According to LDA, ordered Zn0.25Hg0.75Se [Amm2] (remark: without LO-TO splitting) has a highest phonon wavenumber at q = 0 (without LO–TO splitting) of 199 cm^-1.
At the DSH level, NbK2AsO6 [Fm-3m] shows a theoretical band gap of 4.32 eV.
At the PBEsol level, CuKCl2 [I-42d] ((001) in-plane biaxial strain of +1.5%) shows a V/N of 23.5 Å³/atom.
At the PBEsol level, SnZn3Se3Te [R3m] shows a V/N of 26.7 Å³/atom.
At the r2SCAN level, Rb2Li2TeSe [Imma] (+2% uniaxial strain along [001], other dimensions held) shows a min. optical phonon freq. at Γ (imag. as negative) of 54.56 cm^-1, a ⟨ε_∞⟩ of 3.906 and a polarization-averaged long-wavelength refractive index of 1.976.
At the HSE06 level, NiRuCaO6 [P312] shows a spin polarization P close to the Fermi level of 100 % and a max. atomic spin moment m_s of 1.275 μ_B.
At the PET-MAD-S 1.6 (machine-learned potential) level, Hf3SeS2 [Cmcm] shows an isotropic aggregate V_S of 3.019 km/s and a θ_D^el of 382.4 K.
At the EAM (force field) level, D022 Ni3Ta [I4/mmm] ((100) in-plane biaxial strain of -1.2%) shows a min. optical phonon freq. at Γ (imag. as negative) of 177.1 cm^-1.
According to Stillinger-Weber (force field), Zn3Cd3SeTe5 [P3m1] ([0001] axis strained uniaxially by +2%) has a min. optical phonon freq. at Γ (imag. as negative) of 27.89 cm^-1.
According to DD-RSH-CAM, Al2AgLiSe4 [I-42m] (sheared by +5.4% between the [110] and [001] axes) has a theoretical direct band gap of 3.133 eV.
According to DD-RSH-CAM, MgBaS2 [Cmcm] has a theoretical band gap of 3.91 eV.
At the PBEsol level, Ba3SiSe2S2O [Cm] shows a static k value of 12.9.
According to HISS, BAl3N2As2 [P3m1] has a V/N of 14.5 Å³/atom.
According to r2SCAN, NaAgIn2S4 [I-4] has a ΔE_f of -0.83 eV atom⁻¹.
At the BEEF-vdW level, Ir6Lu2YCa3 [Cmmm] shows a density of states within about 0.4 eV of the Fermi energy of 0.411 states/eV per atom.
According to HSE06, L12 Pd3Ti [Pm-3m] ([111] axis strained uniaxially by -3%) has a V/N of 14.5 Å³/atom. Measurements on unstrained Pd3Ti (Pm-3m) find a volume of 13.94 Å³/atom (diffraction).
According to EAM (force field), Cu8PtNi [P4/m] ((001) in-plane biaxial strain of +0.8%) has a V/N of 11.7 Å³/atom.
At the PBEsol level, MoN2 [P6_3/mmc] ([11-20] axis strained uniaxially by +2.4%) shows a V/N of 9.4 Å³/atom.
At the PBEsol+D3(BJ) level, Al6AgLa [P4/mmm] (in the unit cell of SrAgAl6) shows a theoretical band gap of 0.00 eV.
According to DD-RSH-CAM, ordered GaP0.2As0.8 [I-4m2] ((001) in-plane biaxial strain of -0.8%) has a theoretical band gap of 1.66 eV. When unstrained GaP0.2As0.8 (alloy, F-43m) is measured, the band gap is 1.62 eV (300 K).
According to HISS, Cd2ZnSeS2 [Cmc21] has a theoretical band gap of 2.72 eV.
According to PBEsol, ordered Mg0.2Zn0.8S [R3m] (in the unit cell of MgCd4S5) (remark: without LO-TO splitting) has a highest phonon wavenumber at q = 0 (without LO–TO splitting) of 307 cm^-1.
At the PBEsol level, B4 MgSe (+2.4% biaxial (10-10) strain at constant perpendicular cell length) shows a theoretical band gap of 2.34 eV. As measured, unstrained MgSe (zincblende, F-43m) has a band gap of 4.0 eV.
According to PBEsol, In3AsSb2 [P3m1] (on the lattice of In3PSb2) has a min. optical phonon freq. at Γ (imag. as negative) of 27.60 cm^-1.